{"formula": "NiMnSiO5", "sg": "C2/c", "xc": "r²SCAN+U", "heat of formation [eV per atom]": -2.14}
{"formula": "BaHg2F6", "sg": "I4/mmm", "xc": "DFT (r2SCAN)", "heat of formation [eV per atom]": -2.43}
{"formula": "NaCN", "sg": "Imm2", "experiment": "NaCN (cubic, Fm-3m): formation enthalpy = -87.49 kJ/mol, or -0.3023 eV/atom", "xc": "DFT (r2SCAN)", "heat of formation [eV per atom]": -0.29}
{"formula": "K2CO3", "sg": "Pmmn", "experiment": "K2CO3 (P21/c): formation enthalpy = -1146 kJ/mol (298 K)", "xc": "DFT (r2SCAN)", "heat of formation [eV per atom]": -1.86}
{"formula": "LiNiAlSi", "sg": "F-43m", "xc": "DFT (PBE)", "heat of formation [eV per atom]": -0.38}
{"formula": "La2Cd7Bi7", "sg": "Cm", "xc": "DFT (r2SCAN)", "heat of formation [eV per atom]": -0.29}
{"formula": "CoNiAlSi", "sg": "P21", "xc": "DFT (PBE)", "heat of formation [eV per atom]": -0.60}
{"formula": "Rb2BeCo2Se4", "sg": "P42/nnm", "xc": "DFT (r2SCAN)", "heat of formation [eV per atom]": -0.84}
{"formula": "LiFeO(SO4)", "sg": "P-1", "xc": "DFT (r2SCAN)", "heat of formation [eV per atom]": -1.71}
{"formula": "TaAsF8", "sg": "P1", "xc": "r²SCAN+D4", "heat of formation [eV per atom]": -2.98}
{"formula": "Rh4Pd2Hg7Pb5", "sg": "Cm", "xc": "r²SCAN+rVV10", "heat of formation [eV per atom]": -0.11}
{"formula": "perovskite CaMnO3", "sg": "Pnma", "experiment": "formation enthalpy = -1238 kJ/mol (powder)", "xc": "r²SCAN+rVV10", "heat of formation [eV per atom]": -2.69}
{"formula": "Mo2MnBe3", "sg": "P63/mmc", "xc": "DFT (r2SCAN)", "heat of formation [eV per atom]": -0.16}
{"formula": "YHO", "sg": "Pnma", "xc": "DFT (r2SCAN)", "heat of formation [eV per atom]": -2.50}
{"formula": "FeCoAl", "sg": "P-3m1", "xc": "DFT (r2SCAN)", "heat of formation [eV per atom]": -0.27}
{"formula": "orthorhombic Cu2GeSe3", "sg": "Imm2", "experiment": "formation enthalpy = -173.9 kJ/mol (298 K, EMF)", "xc": "DFT (r2SCAN)", "heat of formation [eV per atom]": -0.29}